DFT results

formula & symmetry & case & method & remark & result & measured \\
\hline
MnFeIrSn & Pmmm & - & MACE-MPA-0 (machine-learned potential) & - & K_0 159 GPa & - \\
Ta5Pt3 intermetallic & Cmmm, No. 65 & - & HSE06 & without LO-TO splitting & highest phonon wavenumber at q = 0 (without LO–TO splitting) 198 cm^-1 & - \\
WCu2 & P6/mmm & on the lattice of TiCu2 & EAM (force field) & without LO-TO splitting & highest phonon wavenumber at q = 0 (without LO–TO splitting) 241 cm^-1 & - \\
α-lithium oxide & - & ε_[110] = +0.8%, uniaxial & HSE06 & - & calculated direct gap E_g,dir 7.064 eV & - \\
Zr2AgGa intermetallic & Fm-3m, No. 225 & - & PBEsol & - & K_0 124 GPa & - \\
AuIn intermetallic & P63/mmc, No. 194 & - & vdW-DF2 & doubtful: it relaxed to a cell whose proportions differ from the given one's by over 8% & formation energy -0.15 eV/atom & AuIn (phase not stated): formation enthalpy -10.8 kcal/mol, or -0.234 eV/atom (298.15 K) \\
InAl3P2As2 & P3m1 & - & PET-MAD-S 1.6 (machine-learned potential) & - & formation energy -0.57 eV/atom & - \\
germanium tetrafluoride & I-43m, No. 217 & - & HSE06+D3 & doubtful: two programs disagree under rVV10 & unit-cell edge length a 5.476 Å & a = 5.485 Å (diffraction) \\
strontium iron fluoride (SrFe2F6) & P-31m, No. 162 & - & PET-OMat-S (machine-learned potential) & doubtful: it relaxed to a cell whose proportions differ from the given one's by over 8% & elastic tensor component C44 32.93 GPa; Poisson's ratio ν_H in the Hill approximation 0.352; polycrystalline longitudinal elastic wave velocity v_l 4.867 km/s; transverse sound velocity v_t of the polycrystalline aggregate 2.329 km/s; θ_D from the mean sound velocity 313.9 K & - \\
ordered Ta0.5Nb0.5CuSi2 & P4mm, No. 99 & - & PET-OMAD-S (machine-learned potential) & - & Voigt–Reuss–Hill shear modulus 91.81 GPa; isotropic Young's modulus in the Voigt–Reuss–Hill (VRH) scheme 231.7 GPa; elastic tensor component C11 259.1 GPa; elastic tensor component C12 140.7 GPa; elastic tensor component C13 107.3 GPa; elastic tensor component C33 237.4 GPa & - \\
Ni2CuGa & I-4m2 & - & PBEsol & - & K_0 190 GPa & - \\
AuPS2 & Pm, No. 6 & - & optB86b-vdW & without LO-TO splitting & highest phonon wavenumber at q = 0 (without LO–TO splitting) 563 cm^-1 & - \\